First-principles data

Formula; Symmetry; System; Functional; Remark; Result; expt.
In₄AsSb₂P; Pm; -; PBE; -; "volumetric mass density 5.218 g cm⁻³; average nearest-neighbor distance 2.683 Å; lattice constant a 7.762 Å; length of lattice vector b 4.505 Å; c 7.791 Å; conventional-cell β 109.1 deg"; -
Sr₅Si₃; Fmmm; neutral Sr vacancy (4-fold site), Si-rich environment, 32 atoms per supercell; PBE; -; energy of formation 0.7 eV; -
MnZnO₂; P1; neutral Zn vacancy (site 1 of 2), 32-atom simulation cell; r2SCAN; -; "total magnetization of the cell 1.946 μB; maximum local spin moment 3.941 μB"; -
Ta3MoS8; Cm; -; PBE+D3(BJ); -; heat of formation -1.1 eV per atom; -
HfSiC₂; -; (112̄0) thin film, approximately 10 Å thick, indexed in the ordered unit cell, with V on the outermost Hf sites; vdW-DF-cx; -; net spin moment 0.1 μB/atom; -
rutile manganese(II) fluoride (001); P4₂/mnm; 8.3-Å-thick slab; PBEsol; not the ground state; conduction band minimum below the vacuum level 2.8 eV; -
4H-gallium selenide; -; -; PBE0@PBE; -; calculated minimum direct energy gap 2.350 eV; GaSe (P63mc): band gap 3.5 eV (film, 1 layer, 77 K, scanning tunnelling spectroscopy)
HfTeH2; P4/mmm; -; PBE; -; volume per atom 21 Å^3/atom; -
HfMoN₂; P6̄m2; -; PBEsol; -; "lattice constant a 3.606 Å; c 4.382 Å; volumetric mass density 10.18 g cm⁻³; average nearest-neighbor distance 2.082 Å; shortest interatomic contact 2.082 Å"; -
MoRuN₂ (100); Pnnm; 7.4-Å-thick slab; LDA; doubtful: it includes the strain energy of another functional's geometry; γ_surf 1.6 J/m^2; -
Al₄As₃P; Pm3̄m; -; GFN1-xTB (tight binding); -; bulk modulus B 92 GPa; -
CuPt-ordered InAlP₂; R3m; -; GFN1-xTB (tight binding); -; bulk modulus B 68 GPa; -
ZrTa₄C₅; R3̄m; neutral Zr vacancy, 40-atom simulation cell; r2SCAN; -; "average outward relaxation of the first-neighbor shell around the defect 0.063 Å; largest atomic shift in the host crystal 0.088 Å"; -
GeSi2N4; Cc; neutral N vacancy (site 3 of 4), 28-atom cell; PBE; -; "average outward relaxation of the first-neighbor shell around the defect -0.023 Å; largest atomic shift in the host crystal 0.158 Å"; -
Sc₃AlN₄ (010); C2/m; 7.8-Å-thick slab; PBE; -; ionization energy 3.5 eV; -
α-Ga2O3; R-3c; (10-11) surface, 4.2 Å film; HSE06@PBE; -; conduction band minimum below the vacuum level 4.6 eV; Ga2O3 (β): electron affinity 4 eV (bulk)
Cd4Zn2S5Se; P1; -; HSE06@PBE; -; "calculated largest Eg near the Fermi energy 2.064 eV; calculated gap between the highest occupied and lowest unoccupied levels 2.064 eV"; -
Ti₃HfCN₃; R3m; vanadium on the Ti site (site 1 of 3), +4.5% (0001) epitaxial strain, dopant fraction 1/12; PBEsol; doubtful; "total magnetization of the cell 0.849 μB; maximum local spin moment 0.918 μB"; -
gamma-TiCu; P4/nmm; (001) surface, 5.8 Å film; PBE; -; vacuum work function 4.2 eV; -
tungsten disulfide; -; Cl on the S site in a sheet, -2% in-plane biaxial strain, 1 in 24 substituted; PET-MAD-S 1.6+D3(BJ) (machine-learned potential); -; substitutional energy 0.5 eV; -
Al₂NP (112̄0); P3m1; 5.2-Å-thick slab; PBEsol; -; γ_surf 0.8 J/m^2; -
WSSe; Cm; -; LDA; doubtful: it includes the strain energy of another functional's geometry; heat of formation -0.8 eV per atom; -
SnBiSbTe₄; -; neutral Te vacancy (next to 3 Sb and 3 Sn) in a sheet, 28-atom simulation cell; PBE; -; ionization energy 4.3 eV; -
yttrium tantalate; P2₁/c; -; PBE; -; shortest interatomic contact 1.925 Å; -
SnGeSe2; Pmc21; sheet, 2 layers; LDA; -; calculated E_gap 0.8 eV; -
4H-Au; P63/mmc; (0001) surface, 7.2 Å film; RPBE; -; vacuum work function 5.0 eV; Au (Fm-3m): work function 4.9 eV (value at 0 K)
Ti2MoSi6; C222; -; PET-MAD-S 1.6 (machine-learned potential); -; heat of formation -0.5 eV per atom; -
CdI2-type tin diselenide; -; atomically thin sheet, 1L; r2SCAN+rVV10; -; ionization energy 6.3 eV; -
beta1-NiZn; P4/mmm; (110) surface, 9.4 Å film; PBEsol; -; vacuum work function 4.6 eV; -
CoNiAl₂ (001); P2₁; 4.6-Å-thick slab; PBE; -; density of states within about 0.2 eV of the Fermi energy 0.909 states/eV per atom; -
strontium fluoride; -; (111) thin film, approximately 10 Å thick, with H on the outermost F sites; HSE06; -; conduction band minimum below the vacuum level 1.0 eV; -
TiRu2NbO8; Cmm2; neutral Ru vacancy (site 2 of 2), 24-atom cell; PBEsol; -; density of states within about 0.4 eV of the Fermi energy 0.496 states/eV per atom; -